Q: What does vdW-DF3-opt1 give for hexagonal PtB (space group P6_3/mmc)?
A: The density of states N(E) averaged over approximately EF ± 0.2 eV is 0.469 states/eV per atom and the mean carrier speed at the Fermi energy is 5.555 10⁵ m/s.

Task: estimate the DFT-r2SCAN result for triclinic TaNbAs2P2 (space group P-1).
Answer: volume per atom 17 A^3/atom

Task: estimate the DFT (LDA) result for orthorhombic Ti3RuCN (space group Imm2).
Answer: calculated bandgap energy 0.0 eV

Q: What does OFR2 give for tetragonal TiTaNbRu3 (space group P4mm)?
A: The calculated bandgap energy is 0.0 eV.

Q: What does DFT-r2SCAN give for monoclinic NbV2N (space group C2/m)?
A: The volume per atom is 12 A^3/atom.

Q: What does GAM give for tetragonal NiPtAl2 (space group P4/mmm) (+1.6% [001] uniaxial strain)?
A: The density of states N(E) averaged over approximately EF ± 0.2 eV is 0.412 states/eV per atom, the mean carrier speed at the Fermi energy is 6.806 10⁵ m/s, the strain energy is 0.680 meV/atom and the uniaxial tensile stress (negative in compression) is 0.836 GPa.

Task: estimate the DFT-PBEsol result for cubic ScCu4Au (space group F-43m) (keeping the ScNi4Au lattice) (remark: without LO-TO splitting).
Answer: maximum zone-center phonon frequency (no LO-TO splitting) 380 cm-1

Task: estimate the DFT-PBEsol result for tetragonal Ta2Si3C4Ge (space group I-4m2) (remark: without LO-TO splitting).
Answer: maximum zone-center phonon frequency (no LO-TO splitting) 764 cm-1

Task: estimate the DFT-r2SCAN result for tetragonal MgHgSe2 (space group P4/mmm).
Answer: density of states N(E) averaged over approximately EF ± 0.4 eV 0.216 states/eV per atom, ω_max(Γ) of the simulation cell 175.8 cm-1 and enthalpy of mixing ΔH_mix from the Fm-3m end members MgSe and HgSe 37.28 meV/atom

Task: estimate the DFT-r2SCAN result for trigonal MgZn2O3 (space group P-3m1).
Answer: D_calc 5.853 g cm⁻³, ⟨dNN⟩ 2.117 Å, cell length a 3.008 Å, length of lattice vector c 7.350 Å and smallest separation between any zinc atom and another atom 2.135 Å

Q: What does DFT-PBEsol give for rhombohedral Y4PdZn2Al (space group R-3m)?
A: The elastic tensor component C33 is 142.4 GPa, the elastic tensor component C44 is 33.10 GPa, the Poisson's ratio from the Hill-averaged bulk and shear moduli is 0.299, the isotropic aggregate VP is 4.514 km s⁻¹, the polycrystalline transverse sound velocity is 2.418 km s⁻¹ and the θD from elastic constants is 288.1 K.

Q: What does vdW-DF2 give for tetragonal MgNi2Ga (space group P4/mmm)?
A: The E_form is -0.3 eV atom⁻¹.

Q: What does DFT-r2SCAN give for trigonal TiZr2MoN4 (space group P3m1) (remark: doubtful)?
A: The elastic tensor component C44 is 123.8 GPa, the Poisson's ratio from the Hill-averaged bulk and shear moduli is 0.261, the isotropic aggregate VP is 8.088 km s⁻¹, the polycrystalline transverse sound velocity is 4.603 km s⁻¹ and the θD from elastic constants is 681.4 K.

Q: What does TASK give for CuZnScSe3 (space group Cm) (remark: doubtful)?
A: The hole effective mass mh* harmonically averaged over directions is 1.136 m0.

Q: What does DFT-PBEsol give for orthorhombic Pt2CuGa (space group Cmmm)?
A: The lowest zone-center optical phonon frequency (negative if imaginary) is -35.02 cm-1.

Task: estimate the DFT-HSE06 result for tetragonal WPd2Ag (space group P4/mmm) (-0.75% isotropic strain within the (001) plane).
Answer: calculated bandgap energy 0.0 eV

Q: What does DFT-PBEsol give for tetragonal Rh3Sn (space group I4/mmm) (-1% isotropic strain within the (100) plane)?
A: The density of states N(E) averaged over approximately EF ± 0.2 eV is 1.296 states/eV per atom, the mean carrier speed at the Fermi energy is 2.045 10⁵ m/s, the strain energy is 3.029 meV/atom and the avg. in-plane stress (+ = tension) is -3.286 GPa.

Q: What does DFT-r2SCAN give for ZnCdSn2P2As2 (space group C2) (+3% uniaxial strain along [001])?
A: The strain energy is 4.144 meV/atom and the uniaxial tensile stress (negative in compression) is 1.805 GPa.

Q: What does DFT (LDA) give for orthorhombic Ta2MoVC4 (space group Pmm2)?
A: The density of states N(E) averaged over approximately EF ± 0.2 eV is 0.757 states/eV per atom.

Q: What does SCAN0 give for tetragonal FrCsAt2 (space group P4/mmm)?
A: The calculated smallest direct gap is 4.543 eV.

Q: What does DFT-PBEsol give for monoclinic K2Tl3InI6 (space group C2)?
A: The volume per atom is 41 A^3/atom.

Task: estimate the SevenNet-0 (machine-learned potential) result for MoAl (space group P4/mmm).
Answer: lowest zone-center optical phonon frequency (negative if imaginary) 113.8 cm-1

Task: estimate the DFT-PBEsol result for orthorhombic Mg3SnSe4 (space group Cmmm).
Answer: volume per atom 22 A^3/atom

Q: What does DFT-r2SCAN give for orthorhombic Co4AlInGaGe (space group Pmm2)?
A: The density of states N(E) averaged over approximately EF ± 0.4 eV is 0.425 states/eV per atom, the electron spin polarization in an energy window around EF is 9.53 %, the ω_max(Γ) of the simulation cell is 319.6 cm-1, the largest on-site spin moment is 0.859 μ_B and the enthalpy of mixing ΔH_mix from the Pmmm end members Co4AlIn2Ge and Co4AlGa2Ge is 6.059 meV/atom.

Task: estimate the PET-OMat-S (machine-learned potential) result for W2N (space group R-3m) (at 8 GPa).
Answer: volume per atom 12 A^3/atom

Q: What does BEEF-vdW give for tetragonal Ti3Ge (space group I4/mmm)?
A: The lowest zone-center optical phonon frequency (negative if imaginary) is 168.3 cm-1.

Task: estimate the AM05 result for cubic CrSn4 (space group Im-3m) (keeping the CrAl4 lattice).
Answer: net magnetic moment μ 0.3 μB per atom

Task: estimate the DFT-PBEsol result for Co2Fe (space group C2/c).
Answer: volume per atom 11 A^3/atom

Q: What does HISS give for orthorhombic ZnCd4SSe4 (space group Imm2)?
A: The calculated bandgap energy is 2.1 eV.

Q: What does SevenNet-0 (machine-learned potential) give for hexagonal NaO (space group P6_3/mmc) (at 3 GPa)?
A: The volume per atom is 12 A^3/atom.
Experimentally, NaO (P-62m) at ambient pressure has a volume of 12.40 Å³/atom (diffraction).

Task: estimate the DFT (LDA) result for monoclinic Pb2Sb2O4IBr (space group Pm) (remark: doubtful: it relaxed to a cell whose proportions differ from the given one's by over 8%).
Answer: volume per atom 22 A^3/atom

Q: What does PBEsol on HSE06 bands+SOC give for triclinic GaPOS3 (space group P1)?
A: The mean mobility of electrons over crystal directions at 300 K is 15.26 cm2/V·s.